Simulation summary

compound  symmetry  case  method  remark  result  observed
tetragonal CaIr2As2  I4/mmm, tetragonal  -  DFT-PBEsol  -  calculated Eg 0.00 eV  -
InAlO3  R32  +2.25% uniaxial strain along [0001]  optB88-vdW  -  total energy per atom referenced to zero strain 4.064 meV per atom; uniaxial stress σ (positive in tension) 5.272 GPa  -
wurtzite cadmium(II) sulfide  -  -  DFT-PBE  -  harmonic average of the effective mass of holes over crystal directions 0.334 m₀  hole mass 0.8 m_e (300 K)
orthorhombic ordered Hf0.75Zr0.25O2  Pmm2, orthorhombic  -  SevenNet-0 (machine-learned potential)  -  V/N 11.4 Å³ per atom  -
In3GaSe3S  -  sheet, +2.4% biaxial strain in its plane  GLLB-SC  -  electron effective mass 0.21 m₀  -
orthorhombic ZrWSi4  F222, orthorhombic  -  DFT (LDA)  -  N(E) within ~0.2 eV of EF 0.308 states/eV per atom  -
rhombohedral BaAu4S6  R-3m, rhombohedral  -  PET-MAD-S 1.6 (machine-learned potential)  -  elastic constant C11 -121.1 GPa; elastic constant C12 190.0 GPa; elastic constant C13 20.73 GPa; elastic constant C33 40.33 GPa; elastic constant C44 -42.09 GPa  -
fluorite calcium difluoride  -  -  GW (G0W0 from PBE)  -  calculated smallest direct gap 10.90 eV  smallest direct gap 12.1 eV (far-UV reflectance)
rhombohedral ordered Ge1.5Si1.5N4  R3, rhombohedral  -  mBJ  doubtful  harmonic average of the effective mass of holes over crystal directions 1.721 m₀  -
trigonal Sn5SiGe6  P31m, trigonal  -  DFT-r2SCAN  -  cell parameter a 7.352 Å; c lattice constant 7.003 Å; mass per unit volume 5.356 g cm⁻³; mean distance to the closest neighbouring atom 2.544 Å; shortest Ge–X distance (X in the first shell) 2.422 Å; maximum first-shell Ge–neighbour separation r_max 2.678 Å  -
PbGe  F-43m  -  DFT (LDA)  -  V/N 30.4 Å³ per atom  -
CdGePb2O4  I4mm  -  rVV10  doubtful  electron effective mass 3.18 m₀  -
GeSe (germanium monoselenide)  -  two-dimensional crystal, +2% in-plane uniaxial strain perpendicular to the shortest lattice vector, other dimensions fixed  DFT-PBEsol  -  valence band maximum below the vacuum level 4.39 eV  -
cubic Pt (platinum)  Im-3m, cubic  -  PBE+SOC  doubtful: it includes the strain energy of another functional's geometry  energy relative to fcc 108.2 meV per atom  -
monoclinic hafnium dioxide  P2_1/c, monoclinic  [001], [010] shear strain component = +1.8%  optB88-vdW  doubtful  harmonic average of the effective mass of holes over crystal directions 2.235 m₀  -
B3 aluminium phosphide  -  under biaxial strain of +2% in the (001) plane, other dimensions fixed  PET-OMat-S (machine-learned potential)  -  total energy per atom referenced to zero strain 9.315 meV per atom; average in-plane stress (tensile positive) 3.438 GPa  -